Benchmark for Na5P3O10 (C2/c)

### Volume
| source | value | notes |
|---|---|---|
| measured | 13.08 Å³/atom | diffraction |
| r²SCAN+rVV10 | 12.58 Å³/atom | calculated |
| r2SCAN meta-GGA | 12.85 Å³/atom | calculated |

### Formation energy
| source | value | notes |
|---|---|---|
| measured | -1054 kcal/mol, or -2.5392 eV/atom | formation enthalpy, form II, 298 K |
| measured | -1059.1 kcal/mol, or -2.5515 eV/atom | formation enthalpy, II, 298 K |
| r2SCAN meta-GGA | -2.42 eV/atom | calculated |
| r²SCAN+rVV10 | -2.451 eV/atom | calculated |